First-principles data

Formula & Space group & Case & Theory & Remark & Result & observed \\
\hline
Zr2BSb & P63/mmc & - & r2SCAN meta-GGA & - & theoretical density 6.82 g/cm³; energy relative to competing phases 169 meV/atom; cohesion energy 5.79 eV per atom; N(E$_{F}$) 0.50 per eV per atom & - \\
cubic cesium silver bismuth bromide & - & - & HSE06 hybrid DFT & - & computed energy gap 2.07 eV & band gap = 2.19 eV (double perovskite) \\
FeBe3 & Pm-3m & - & r2SCAN meta-GGA & - & bulk modulus K 154 GPa & - \\
Na$_{2}$MgGeO$_{4}$ & Pc & - & r2SCAN meta-GGA & - & theoretical density 3.23 g/cm³; energy relative to competing phases -4 meV/atom; cohesion energy 4.59 eV per atom & - \\
Fe$_{6}$IrSi(001) & P4/mmm & - & r2SCAN meta-GGA & - & γ$_{surf}$ 2.13 J m⁻² & - \\
CdBiAs & P1 & - & r2SCAN+rVV10 & - & magnetic moment 0.00 μ_B/atom & - \\
GeSb$_{3}$Se$_{6}$(2$\bar{1}$$\bar{1}$3) & R3 & - & r2SCAN+rVV10 & perhaps lowered by a distortion & γ$_{surf}$ 0.28 J m⁻² & - \\
full-Heusler Co$_{2}$TiSi & - & - & r2SCAN, for the best-conducting or the mean polarisation & above a zero of ε1 at 0.62 eV that is too damped to count & lowest plasmon excitation energy (polarization-averaged or polarized along the best-conducting direction) 20.31 eV & - \\
kagome CoSn & - & - & r2SCAN meta-GGA & - & ΔH$_{f}$ 0.05 eV per atom & formation enthalpy = -7 kcal/mol (298 K) \\
RaSn3O4 & P-62c & - & Boltzmann equation in r2SCAN & - & wave-like tunneling fraction of the lattice thermal conductivity at room temperature from the Boltzmann transport equation with r2SCAN 3.47 %; r2SCAN Boltzmann-transport lattice thermal conductivity anisotropy (highest/lowest direction) at room temperature 4.04; minimum over directions of the r2SCAN lattice thermal conductivity (LTC) at room temperature 2.09 W/m-K; average phonon linewidth-to-frequency ratio at room temperature from the Boltzmann transport equation with r2SCAN 2.06 %; average κ$_{L}$ at room temperature (BTE, r2SCAN) 4.21 W/m-K & - \\
Li4Nb3TeO12 & P1 & (1-11) surface & r2SCAN meta-GGA & perhaps lowered by a distortion & γ$_{surf}$ 0.73 J m⁻² & - \\
Tl$_{4}$SiS$_{4}$ & Cc & - & r2SCAN+rVV10 & - & ΔH$_{f}$ -0.63 eV per atom & - \\
Ni6SbTe2 & I4mm & - & r2SCAN+rVV10 & - & theoretical density 9.01 g/cm³; energy relative to competing phases 24 meV/atom; cohesion energy 4.29 eV per atom; N(E$_{F}$) 0.63 per eV per atom & - \\
Ba2SbBr & R-3m & - & HSE06 hybrid DFT & - & computed smallest direct band-gap energy E$_{g}$,dir 1.57 eV & - \\
SnV$_{3}$O$_{8}$ & P1 & temperature: 300, mass of: Sn, mass: 50.9 & Boltzmann equation in the hybrid HSE06, with Sn's mass set to 50.9 & - & average phonon linewidth-to-frequency ratio at room temperature from the HSE06 Boltzmann transport equation with the mass of one element altered 1.29 %; relative coherence contribution to the lattice thermal conductivity at room temperature (BTE, HSE06, mass of one element modified) 4.11 %; proportion of heat-carrying phonon scattering due to 4-phonon interactions at room temperature (Peierls-Boltzmann equation, HSE06 hybrid functional, one element assigned a different mass) 2.6 %; Λ$_{50}$% of κ$_{L}$ accumulation (300 K, BTE, HSE06, one element's mass changed) 37.3 nm & - \\
Ba$_{2}$LaAg$_{5}$Se$_{6}$ & C2/m & - & r2SCAN meta-GGA & - & magnetic moment 0.00 μ_B/atom & - \\
ordered InTe$_{0.5}$Se$_{0.5}$ & R3m & - & r2SCAN meta-GGA & - & magnetic moment 0.00 μ_B/atom & - \\
Hf4MnN2 & Cmcm & - & r2SCAN meta-GGA & - & site magnetic moment (max.) 2.45 Bohr magnetons; spontaneous magnetization 0.00 T; magnitude of the spin polarization at the Fermi level 0.00 %; ferromagnetic stabilization energy relative to the lowest competing magnetic order -88 meV per magnetic atom & - \\
warwickite-type MgScO(BO$_{3}$) & - & - & r2SCAN meta-GGA & - & bulk modulus K 145 GPa & - \\
alpha-Bi$_{5}$O$_{7}$I & - & - & r2SCAN meta-GGA & - & bulk modulus K 25 GPa & - \\
perovskite magnesium metagermanate & - & - & HSE06 hybrid DFT & - & computed smallest direct band-gap energy E$_{g}$,dir 4.99 eV & MgGeO3 (Pbca): optical gap = 5.68 eV (polycrystal, 295 K, diffuse reflectance) \\
ordered Ga$_{0.25}$Al$_{0.75}$ & Pm$\bar{3}$m & - & r2SCAN meta-GGA & - & r2SCAN Fermi-surface spread of the superconducting gap Δ$_{k}$, including any spin-orbit correction 35 %; clean-limit λ$_{L}$ (r2SCAN, SOC-corrected where applicable) 20 nm; intrinsic coherence length ξ$_{0}$ (r²SCAN, SOC-corrected where applicable) 747 nm; electron–phonon coupling constant times mean square phonon energy (r2SCAN, including any spin–orbit correction) 314 meV²; Allen–Dynes logarithmic average frequency 19.1 meV & - \\
Nd$_{5}$AlSe$_{4}$ & I4/m & - & r2SCAN+rVV10 & - & ΔH$_{f}$ -1.80 eV per atom & - \\
tetradymite-type Bi2Te2Se & R-3m & temperature: 600, carriers: holes, doping: 19 & r2SCAN meta-GGA & - & inverse hole lifetime due to polar phonons in the impurity-free crystal at 600 K 148.2 per ps; deformation potential constant for holes 4.5 eV; ion-clamped dielectric constant passed to AMSET 19.0 & - \\